tetragonal Rb₄Ge₉ (#107) by HSE -> theoretical minimum direct energy gap 2.26 eV
monoclinic As₄TeSe₅ (#8) by HSE -> theoretical minimum direct energy gap 1.95 eV, theoretical electronic band gap E_g with SOC included 1.63 eV; vs expt.: As2Se2.5Te0.5 (alloy, amorphous): optical gap = 1.13 eV (298 K, photon energy where absorption coefficient is about 8 cm-1, optical transmission)
orthorhombic Li₄HgAs₂ (#46) by r²SCAN -> theoretical minimum direct energy gap 0.87 eV
tetragonal KLa(CO₃)₂ (#122) by HSE -> theoretical minimum direct energy gap 6.64 eV
NaGaSi2O6 (C2/c) by HSE -> theoretical minimum direct energy gap 6.56 eV
tetragonal BeF₂ (beryllium fluoride) (#92) by HSE -> theoretical minimum direct energy gap 10.92 eV
monoclinic IrSBr₅ (#5) by HSE -> theoretical minimum direct energy gap 2.48 eV
tetragonal SrTh₄O₉ (#82) by HSE -> theoretical minimum direct energy gap 4.95 eV
cubic La₃Au₃As₄ (#220) by HSE -> theoretical minimum direct energy gap 1.32 eV
trigonal Sc₃C₂Cl (#164) by HSE -> theoretical minimum direct energy gap 1.29 eV
antifluorite sodium telluride by HSE -> theoretical minimum direct energy gap 2.93 eV, theoretical electronic band gap E_g with SOC included 2.67 eV
Rb3SrCa2Bi3 (Pmmn) by GGA-PBE -> theoretical minimum direct energy gap 0.82 eV
CsTlFe2Se4 (Cm) by HSE -> theoretical minimum direct energy gap 2.11 eV
CsLu2AuO4 (P-6m2) by HSE -> theoretical minimum direct energy gap 3.10 eV, theoretical electronic band gap E_g with SOC included 2.86 eV, mass per unit volume 9.21 g cm⁻³, decomposition energy ΔE_d (compound minus competing phases) 129 meV per atom
vacancy-ordered double perovskite rubidium hexaiodotellurate (#128) by r2SCAN+rVV10 -> theoretical minimum direct energy gap 1.91 eV
hexagonal TlBaBiF₆ (#174) by HSEsol -> theoretical minimum direct energy gap 4.86 eV, theoretical electronic band gap E_g with SOC included 4.37 eV, mass per unit volume 7.62 g cm⁻³, decomposition energy ΔE_d (compound minus competing phases) 30 meV per atom
trigonal Cs₂GeF₆ (cesium hexafluorogermanate) (#164) by HSE -> theoretical minimum direct energy gap 8.54 eV, mass per unit volume 4.37 g cm⁻³, decomposition energy ΔE_d (compound minus competing phases) 16 meV per atom; vs expt.: Cs2GeF6 (Fm-3m): density = 4.1 g/cm³ (298 K)
AlO(OH) (Pmn21) by PBE+D3 -> theoretical minimum direct energy gap 5.92 eV
orthorhombic NaRhGeO₄ (#59) by r²SCAN -> theoretical minimum direct energy gap 1.96 eV
trigonal CrPaTcO₆ (#149) by r2SCAN+U -> theoretical minimum direct energy gap 2.03 eV
orthorhombic BeIF (#20) by HSE06+D3 -> theoretical minimum direct energy gap 5.74 eV, mass per unit volume 4.22 g cm⁻³
monoclinic SbNS₂F₆ (#12) by HSE -> theoretical minimum direct energy gap 3.45 eV
hexagonal Li₃As (lithium arsenide) (#194) by r2SCANh -> theoretical minimum direct energy gap 2.83 eV, mass per unit volume 2.50 g cm⁻³; vs expt.: density = 2.42 g/cm³ (hexagonal, calculated density)
monoclinic CoMn₂O₅(OH) (#4) by r2SCAN+rVV10 -> theoretical minimum direct energy gap 0.72 eV
LuCoH3 (Cmcm) by r²SCAN -> theoretical minimum direct energy gap 0.64 eV
triclinic HgPt₂I₆ (#1) by r²SCAN -> theoretical minimum direct energy gap 1.43 eV
wurtzite-stannite Li₂CdGeS₄ by HSE -> theoretical minimum direct energy gap 3.51 eV; vs expt.: band gap = 3.1 eV
orthorhombic Ta₃O₇F (#35) by r²SCAN -> theoretical minimum direct energy gap 2.55 eV
tetragonal LiBO₂ (lithium metaborate) (#122) by r2SCAN+rVV10 -> theoretical minimum direct energy gap 8.19 eV; vs expt.: LiBO2 (P21/c): optical gap = 7.56 eV (vacuum-UV transmission cutoff)
monoclinic HfClF₃ (#14) by HSE -> theoretical minimum direct energy gap 6.49 eV
Ra3Sm4O9 (P-6) by HSE (remark: 4f levels left out) -> theoretical minimum direct energy gap 4.19 eV
rhombohedral S (sulfur) (#148) by HSE -> theoretical minimum direct energy gap 3.05 eV